Calculated properties

[RPBE] A15 GeNb3: formation energy = -0.3 eV per atom
[vdW-DF-cx] D022 Pd3Ta: formation energy = -0.5 eV per atom; vs measured: formation enthalpy -144.4 kJ/mol (direct synthesis calorimetry at 1473 K)
[vdW-DF-cx] CsGdHgSe3 (space group Cmcm): formation energy = -1.3 eV per atom
[r2SCAN+D3] Dy-211 (BaCuDy2O5): formation energy = -3.1 eV per atom
[vdW-DF2] rock-salt CaS (space group Fm-3m): formation energy = -2.4 eV per atom; vs measured: formation enthalpy -482 kJ/mol (cubic)
[vdW-DF2] bismuth tungsten oxide Bi2WO6 (space group Pca21): formation energy = -2.0 eV per atom; vs measured: formation enthalpy -1441 kJ/mol (oxide-melt solution calorimetry)
[r2SCAN-L] orthorhombic Ru2Si3: formation energy = -0.5 eV per atom
[vdW-DF-cx] corundum-type O3V2: formation energy = -2.4 eV per atom; vs measured: formation enthalpy -1219 kJ/mol (298 K)
[r2SCAN+rVV10] rock-salt CTi (space group Fm-3m): formation energy = -1.0 eV per atom; vs measured: formation enthalpy -184.1 kJ/mol (298.15 K, oxygen bomb calorimetry)
[rVV10] chalcopyrite As2GeZn: formation energy = -0.1 eV per atom; vs measured: formation enthalpy -73.2 kJ/mol
[HSEsol] H-phase CSTi2: formation energy = -1.5 eV per atom
[HSE06, corrected for spin-orbit coupling] L21 CuRh2Sn: formation energy = -0.5 eV per atom
[optB88-vdW] type-I clathrate K4Si23: formation energy = 0.0 eV per atom
[revPBE] shandite Co3S2Sn2: formation energy = -0.3 eV per atom
[PET-OMat (a learned potential that was trained on PBE), at its own relaxed structure and not DFT's] A15 V3Sn (space group Pm-3n): formation energy = -0.1 eV per atom; vs measured: formation enthalpy -66.9 kJ/mol (cubic, 298 K)
[BLYP] LiLuF4 (space group I41/a): formation energy = -3.8 eV per atom
[r2SCAN-L] sulvanite-type Cu3NbS4: formation energy = -0.7 eV per atom
[RPBE] As2Na2OTi2 (space group I4/mmm): formation energy = -1.2 eV per atom
[RPA] scheelite-type PbWO4 (space group I41/a), on the r2SCAN structure: formation energy = -2.0 eV per atom; vs measured: formation enthalpy -268.1 kcal/mol, or -1.938 eV/atom (stolzite)
[HSE06+D3] CaB6 (space group Pm-3m): formation energy = -0.5 eV per atom; vs measured: formation enthalpy -28.6 kcal/mol (298 K)
[RPBE] alpha-MoSi2: formation energy = -0.5 eV per atom; vs measured: formation enthalpy -131.9 kJ/mol (298 K)
[DFT-r2SCAN] HgF2 (space group Fm-3m): formation energy = -1.6 eV per atom; vs measured: formation enthalpy -405 kJ/mol, or -1.4 eV/atom (298 K)
[B3LYP] manganese niobium oxide Mn4Nb2O9 (space group P-3c1): formation energy = -2.5 eV per atom
[DFT-HSE06] orthorhombic FeGdO3: formation energy = -2.7 eV per atom; vs measured: formation enthalpy -1360 kJ/mol, or -2.82 eV/atom (298.15 K, solid-state electrochemical cells and DSC)